Task: estimate the v2-sregTM result for W3Rh5 [Amm2] (at 6 gigapascals).
Answer: density of states within about 0.2 eV of the Fermi level 0.779 states/eV per atom

Task: estimate the HISS result for BeHg2TeSe2 [Cmc21].
Answer: volume 26.0 Å³/atom

Task: estimate the HSE06 result for HfGeSe4 [I41/a] (uniaxial ε_[100] = +2.4%, ε_⊥ = 0).
Answer: density of states within about 0.4 eV of the Fermi level 0.142 states/eV per atom, energy relative to the unstrained cell 5.969 meV/atom and uniaxial stress, positive in tension 3.438 GPa

Task: estimate the TASK result for indium monosulfide [R-3m] ((0001) in-plane biaxial strain of -3%).
Answer: computed band gap 2.45 eV
Experimentally, unstrained InS (orthorhombic, Pnnm) has a band gap of 1.9 eV.

Q: What does r2SCAN give for FrCsAt2 [P4/mmm] (+1.6% biaxial strain in the (001) plane)?
A: The lowest optical phonon at the zone centre (negative if imaginary) is 27.19 cm⁻¹, the mean electronic relative permittivity is 3.393, the long-wavelength refractive index (mean over directions) is 1.842 and the birefringence (extraordinary less ordinary index) is -0.001.

Task: estimate the RS-DDH result for MgTiN2 [Pmmn].
Answer: computed smallest direct gap 1.563 eV

Task: estimate the r2SCAN+rVV10 result for TaNb2S2Se4 [P3m1].
Answer: density 6.483 g/cm³, mean distance to the nearest neighbour 2.544 Å, lattice constant a 3.448 Å, lattice constant c 18.58 Å and mean distance from the Nb site to its 6 nearest neighbours 2.569 Å

Q: What does PBEsol give for manganese hexafluorotitanate [R-3] (in the unit cell of MnNiF6)?
A: The largest spin moment on one atom is 4.189 μB.

Task: estimate the r2SCAN result for WNi2Au [P4/mmm].
Answer: density of states within about 0.2 eV of the Fermi level 0.577 states/eV per atom, mean Fermi velocity 4.483 10⁵ m/s, Drude plasma energy (mean over directions) 5.902 eV, Drude plasma energy (in the basal plane) 6.152 eV, Drude plasma energy (along c) 5.367 eV and resistivity times mean free path, ρλ (mean over directions) 8.605 10⁻¹⁶ Ω m²

Q: What does HSE06 give for ZrRh3B [Pm-3m]?
A: The computed band gap is 0.00 eV.

Q: What does SevenNet-l3i5 (machine-learned potential) give for Fe8CoNi3 [C2/m]?
A: The formation energy is -0.07 eV/atom.

Task: estimate the PBEsol result for silicon phosphide [I4mm].
Answer: density of states within about 0.2 eV of the Fermi level 0.191 states/eV per atom, mean Fermi velocity 14.84 10⁵ m/s, Drude plasma energy (mean over directions) 8.329 eV, Drude plasma energy (in the basal plane) 9.900 eV, Drude plasma energy (along c) 3.475 eV and resistivity times mean free path, ρλ (mean over directions) 10.35 10⁻¹⁶ Ω m²

Task: estimate the WC result for Ba2CuAgCd2S5 [Cm].
Answer: computed band gap 1.03 eV

Q: What does r2SCAN+D3(BJ) give for ordered In0.75Ga0.25Se [R3m] (-0.8% strain applied along the [11-20] axis)?
A: The energy relative to the unstrained cell is 0.377 meV/atom and the uniaxial stress, positive in tension is -0.537 GPa.

Q: What does LDA (VWN) give for LiScPtSi [F-43m] (+2% biaxial strain in the (001) plane)?
A: The computed band gap is 1.12 eV.

Task: estimate the HSE06 result for FeNiCu2 [I-4m2].
Answer: lowest optical phonon at the zone centre (negative if imaginary) 167.6 cm⁻¹

Task: estimate the r2SCAN+SOC result for Be6ZnS2Se5 [R3m] (remark: doubtful: it includes the strain energy of another functional's geometry).
Answer: formation energy -0.97 eV/atom

Q: What does SG4 give for In2AlN3 [P-3m1]?
A: The volume is 11.1 Å³/atom.

Task: estimate the mBEEF result for Al4BNSb4 [R3m].
Answer: formation energy 0.04 eV/atom

Task: estimate the PBEsol result for Ba5Ta4O15 [P-3m1] (+0.8% strain applied along the [1-100] axis).
Answer: energy relative to the unstrained cell 0.561 meV/atom and uniaxial stress, positive in tension 1.584 GPa

Q: What does MACE-MPA-0 (machine-learned potential) give for TiAuNiAl [F-43m]?
A: The volume is 14.8 Å³/atom.

Task: estimate the revPBE0 result for barium trisulfide [P-421m] ((001) in-plane biaxial strain of +1.5%).
Answer: computed smallest direct gap 3.276 eV
Experimentally, BaS3 (P-421m) has an optical gap of 2.6 eV (give or take 0.1, at room temperature, from a Tauc plot of transmittance, on a polycrystalline film).

Q: What does HSE06+D3 give for AlSBr [Pmn21]?
A: The computed band gap is 3.85 eV.

Task: estimate the r2SCAN result for CuAgHgSnS4 [I-4].
Answer: formation energy -0.37 eV/atom